[r2SCAN+rVV10] GaTcI3Cl4 (#11): magnetic moment = 0.00 μB/atom
[a Pourbaix diagram (r2SCAN+rVV10, with tabulated energies of ions and oxides)] delafossite CuGaO2 (#166): largest share of its atoms other than O and H that dissolve or leave as gas at pH 7 from −0.7 to 0.7 V = 0.0 %, volume of the solids with oxygen that it turns into where it is least stable at pH 7 from −0.7 to 0.7 V, over its own = 0.0, largest driving force to decompose in water at pH 7 from −0.7 to 0.7 V = 0.48 eV per atom
[HSE06] BiScO3 (#161): calculated least direct gap = 4.28 eV
[r²SCAN] HfFeCo4Sn2 (#166): formation energy = -0.18 eV/atom
[r2SCAN+U] CsFeMo2O8 (#12): largest atomic moment = 4.04 μB, magnetisation = 0.00 T, lead of parallel spins over the best other order = -3 meV per magnetic atom
[r2SCAN+rVV10] Pd3Hg4Pb3 (Im-3m): shear modulus = 11 GPa, Young's modulus = 30 GPa
[r2SCAN+rVV10] MgGa2Te4 (#121): calculated band gap = 0.96 eV
[PBEsol] Ti2Rh6B (#225): magnetic moment = 0.00 μB/atom
[r²SCAN] HoThAsSe (#123): formation energy = -1.77 eV/atom
[r2SCAN+U] NaCo4O5 (Pm): magnetic moment = 0.00 μB/atom
[HSE06] Sr2NiTeO6 (#2): calculated band gap = 3.71 eV [measured: Sr2NiTeO6 (C2/m): band gap = 3.71 eV (powder, 298 K, diffuse reflectance)]
[r²SCAN] ZnBeSe2 (#186): formation energy = -0.85 eV/atom
[r2SCAN+rVV10] K2HgTe2 (Ibam): magnetic moment = 0.00 μB/atom
[r2SCAN+rVV10] CsSrBi (#62): bulk modulus = 20 GPa
[HSE06] Ba3ZrO5 (Cm): volume = 18.3 Å³/atom
[PBEsol] YCoSi3 (I4mm): density = 5.05 g/cm³, states at Fermi level = 0.32 per eV per atom
[PBE] delafossite AgFeO2 (#166): volume = 12.7 Å³/atom [measured: volume = 12.39 Å³/atom (diffraction)]
[r2SCAN+U] NaTiVF6 (#1): volume = 13.6 Å³/atom
[r2SCAN+D4] (C4H4N2)(CNBr)2 (#12): magnetic moment = 0.00 μB/atom
[r²SCAN] Ba2TaMoO6 (#194): volume = 14.0 Å³/atom
[r2SCAN+U] RbV2F6 (#225): calculated least direct gap = 0.21 eV
[r²SCAN] YPdAl (#62): volume = 19.8 Å³/atom
[r²SCAN] Tl3TaS4 (#122): volume = 30.2 Å³/atom [measured: Tl3TaS4 (I-43m): volume = 28.20 Å³/atom (diffraction)]
[r²SCAN] NaClO4 (#88), without spin polarization: density = 2.74 g/cm³, cohesive energy = 2.91 eV/atom [measured: NaClO4 (Cmcm): density = 2.53 g/cm³ (anhydrous), cohesive energy = 2.818 eV per atom]
[r2SCAN+U] CoCrF5 (#15): volume = 12.0 Å³/atom
[Slack's formula on r2SCAN+rVV10's elastic constants] K2SnAs2S6 (#147): lattice thermal conductivity at 300 K by Slack's formula = 2.2 W/(m K)
[r²SCAN] RhZrNb2Se6 (#182): calculated band gap = 0.00 eV
[r²SCAN] Ti5BeTe2 (#140): density = 6.19 g/cm³, cohesive energy = 4.45 eV/atom, states at Fermi level = 0.647 per eV per atom
[r2SCAN+U] K2HgCrF6 (Fm-3m): largest atomic moment = 2.48 μB, magnetisation = 0.28 T, lead of parallel spins over the best other order = 120 meV per magnetic atom
[r²SCAN] BaInGa (#186): magnetic moment = 0.00 μB/atom
[an optimally tuned hybrid with spin-orbit coupling] Lu(CN2)F (Pmmm): calculated band gap = 6.06 eV
[r²SCAN] BeAl2O4 (#164): bulk modulus = 226 GPa [measured: BeAl2O4 (olivine, Pnma): bulk modulus = 242 GPa (single crystal, 300 K, isothermal, K' fixed at 4, natural sample, high-pressure X-ray diffraction)]